Computed values

formula	space group	system	functional	V/N [Å³/atom]	measured
rhombohedral Co2 Ir1 Ni2 Si10	R3m	-	r2SCAN	13	-
trigonal Al2 O6 Te1	P-31m	-	PET-OMat-S+D3(BJ) (machine-learned potential)	9	-
Pd2AgSn6	C2/m	-	r2SCAN	23	-
Ti2V2C3N	R-3m	-	r2SCAN+SOC	9	-
MgLaAgPb2	I-4m2	-	r2SCAN-L	27	-
BaNb2O6	Pmma	+1.2% biaxial strain in the (001) plane	r2SCAN	14	unstrained BaNb2O6 (P21/c): volume 13.86 Å³/atom (diffraction)
orthorhombic Cu2 Si1 Sr1 Te4	I222	-	PBEsol	28	-
Pd5In2	Cccm	-	PBEsol	16	-
AlIn3Br12	C2	+0.8% biaxial strain in the (100) plane	r2SCAN+D3(BJ)	31	-
hexagonal CsPbCO3H	P-6m2	at p = 1.5 GPa	r2SCAN	17	-
tetragonal Mg1 S5 Sn4	I4/m	-	PBEsol	23	-
monoclinic Ca1 Cs2 Mn2 Te4	C2/m	under biaxial strain of +2.4% in the (010) plane	r2SCAN	39	-
trigonal Cs1 In1 Mo2 O8	P-3m1	-2.4% axial strain in the [11-20] direction	MACE-MPA-0 (machine-learned potential)	22	-
orthorhombic Cl1 H1	Pnma	at p = 1.5 GPa	HSE06+D3	17	Cl1 H1 (Cmc21) at ambient pressure: volume 19.77 Å³/atom (diffraction)
orthorhombic Ge6 Ta2 Ti1	C222	+1.6% axial strain in the [001] direction	BEEF-vdW	16	-
hexagonal Ca1 P1 Pd1	P63/mmc	-	rMS-RPBEl	20	-
CoNi2Al8	P-1	-	MACE-MPA-0 (machine-learned potential)	15	-
orthorhombic Mo4 Nb1 W1	Cmmm	-	PBEsol	16	-
γ-MoC	P-6m2	-	MACE-MPA-0 (machine-learned potential)	10	-
orthorhombic C1 Si2 Sn1	Pmm2	at p = 1.5 GPa	PBEsol	17	-
tetragonal Mo1 Pt1 Ta2	P4/mmm	-	HSE06	17	-
Pb2STe	R-3m	R-3m order with 25% unlike pairs	HSE06	30	-
rhombohedral Ag3 In2 Sn3	R-3m	-	WC	23	-
orthorhombic Al2 O4 Sr1	Ama2	-	rigid-ion Morse (force field)	14	Al2 O4 Sr1 (P21): volume 13.71 Å³/atom (diffraction)
tetragonal Pb1 Sc2	P4/nmm	-	PET-MAD-S 1.6 (machine-learned potential)	24	-
orthorhombic Gd4 P1 Sn1 Te2	Imma	ordered C2/m structure with 46% unlike-atom pairs	PBEsol	28	-
tetragonal Co1 In5 Y1	P4/mmm	-	BLYP	24	-
rhombohedral Co2 Ni1 Sc4 Zn1	R-3m	+3% axial strain in the [1-100] direction	PBEsol	16	-
trigonal Mo1 Se3 Te3 Zr2	P3m1	-	rev-vdW-DF2	25	-
orthorhombic CH3SiNO	Pnma	under biaxial strain of -1% in the (001) plane	rVV10	12	-
orthorhombic Ni1 Si1 V1	Pnma	+2.4% axial strain in the [001] direction	PBEsol	12	-
cubic Fe1 Ir3	Pm-3m	under biaxial strain of +2.25% in the (111) plane	MACE-MPA-0 (machine-learned potential)	15	-